At the PET-OMAD-S (machine-learned potential) level, ordered Sn₀.₅Si₀.₅C (space group P6₃mc) shows a volume of 13.1 Å³ per atom. At the DFT-LDA level, IrCo₂Ni (space group P3m1) shows a density of states within about 0.2 eV of the Fermi level of 1.381 states/eV per atom, a mean Fermi velocity of 2.448 10⁵ m/s, a spin polarisation near the Fermi level of -16.47 % and a largest spin moment on one atom of 1.728 μB. According to r²SCAN+D3(BJ), a sheet of WSeTe (-1% biaxial strain in its plane) (remark: doubtful) has an electron affinity of 3.87 eV. According to PET-OMat-S (machine-learned potential), V2WRe (space group Fm-3m) has a shear modulus (Hill average) of 99.50 GPa, a Young's modulus (Hill average) of 264.7 GPa, an elastic constant C11 of 429.2 GPa, an elastic constant C12 of 175.5 GPa, an elastic constant C44 of 84.52 GPa and a Poisson's ratio (Hill average) of 0.330. At the DFT-LDA level, ordered AlP₀.₆As₀.₄ (space group R3m) shows a volume of 20.9 Å³ per atom. According to PET-OMat-S (machine-learned potential), V₂RuNiSi₂ (space group R3m) (remark: without LO-TO splitting) has a highest zone-center phonon frequency of 333 cm⁻¹. In the lab, unstrained AlN (P63mc) shows a volume of 10.43 Å³/atom (diffraction). According to MEAM (force field), AlN (aluminum nitride) (-0.5% biaxial strain in the (0001) plane) has a volume of 10.4 Å³ per atom. At the DFT (PBEsol) level, In₂AlSb₃ (space group I4̄m2) shows a density of 5.282 g/cm³, a mean distance to the nearest neighbour of 2.746 Å, a lattice constant a of 4.519 Å, a lattice constant c of 19.15 Å and a mean distance from the Sb site to its 4 nearest neighbours of 2.767 Å. In experiments on HfIr (Pm-3m), a = 3.21 Å (CsCl type). At the r2SCAN meta-GGA level, B2 HfIr (space group Pm3̄m) shows a density of 17.70 g/cm³, a mean distance to the nearest neighbour of 2.827 Å, a lattice constant a of 3.264 Å and a mean distance from the Hf site to its 8 nearest neighbours of 2.827 Å. At the PBE0+D3(BJ) level, Sc₂CaHfO₆ (space group R3̄) (at 3 GPa) shows a computed band gap of 6.95 eV. At the DFT (PBE) level, ordered Cd₀.₇₅Zn₀.₂₅S (space group P4̄3m) shows a lowest optical phonon at the zone centre (negative if imaginary) of 55.71 cm⁻¹. When unstrained AuAgZn2 (Fm-3m) is measured, the volume is 15.60 Å³/atom (diffraction). At the BLYP level, Heusler AuAgZn₂ (+1.6% biaxial strain in the (001) plane) shows a volume of 17.5 Å³ per atom. At the PBE+D3(BJ) level, Si₂GeO₆ (space group C222) (-2% biaxial strain in the (001) plane) (remark: doubtful) shows a hole mass (harmonic mean over directions) of 2.350 m_e. At the PET-OMat-S (machine-learned potential) level, Nb₃VO₈ (space group Cmmm) (-1.2% uniaxial strain along [001]) shows a volume of 12.0 Å³ per atom. When CaIrO3 (Cmcm) is measured, the band gap is 0.34 eV (post-perovskite, resistivity). According to DFT (PBEsol), CaIrO₃ (calcium iridate) (space group Cmcm) has a computed band gap of 0.00 eV. At the DFT-LDA level, OsRh₃B₈ (space group Amm2) (-0.8% biaxial strain in the (001) plane) shows a density of states within about 0.4 eV of the Fermi level of 0.411 states/eV per atom, an energy relative to the unstrained cell of 2.134 meV/atom and a mean in-plane stress, positive in tension of -4.919 GPa. In the lab, Fe0.5Pd0.5 (alloy, Fm-3m) shows a saturation moment per atom of 1.604 μB. At the DFT (PBEsol) level, FePd (space group R-3m) shows a net magnetic moment of 1.60 μB per atom. Experimentally, unstrained CdGa2Se4 (I-4) has a volume of 25.28 Å³/atom (diffraction). At the SevenNet-l3i5+D3(BJ) (machine-learned potential) level, defect chalcopyrite cadmium gallium selenide (+1% biaxial strain in the (110) plane) shows a volume of 25.9 Å³ per atom. At the DFT (PBE) level, MnFe₂Co (space group P2/m) (+2% biaxial strain in the (001) plane) shows a longest distance from Fe to its first shell of neighbours of 2.509 Å and a strain normal to the (001) plane of -1.490 %. According to PET-MAD-S 1.6 (machine-learned potential), 2H-Si₀.₅Ge₀.₅ (+2% uniaxial strain along [1-100], other dimensions held) has a lowest optical phonon at the zone centre (negative if imaginary) of 81.61 cm⁻¹. At the DFT (PBEsol) level, Ga₂AlN₃ (space group Cm) (-0.75% biaxial strain in the (001) plane) shows a lattice constant a of 11.53 Å, a lattice constant b of 3.134 Å, a lattice constant c of 7.532 Å, a density of 5.264 g/cm³, a mean distance to the nearest neighbour of 1.910 Å and a shortest distance from Ga to its first shell of neighbours of 1.925 Å. According to DFT (PBE), PdPtSi₂ (space group P2₁/m) has a density of 9.753 g/cm³, a mean distance to the nearest neighbour of 2.448 Å, a lattice constant a of 5.635 Å, a lattice constant b of 3.580 Å, a lattice constant c of 6.038 Å and a β of the conventional cell of 90.12 °. In the lab, InN (P63mc) at ambient pressure shows a volume of 15.39 Å³/atom (diffraction). At the DFT (PBEsol) level, rock-salt indium(III) nitride (space group Fm3̄m) (at 6 GPa) shows a volume of 12.1 Å³ per atom. At the DFT-LDA level, ordered PbS₀.₂₅Se₀.₂₅Te₀.₅ (space group C2/m) (remark: doubtful) shows a hole mass (harmonic mean over directions) of 0.078 m_e.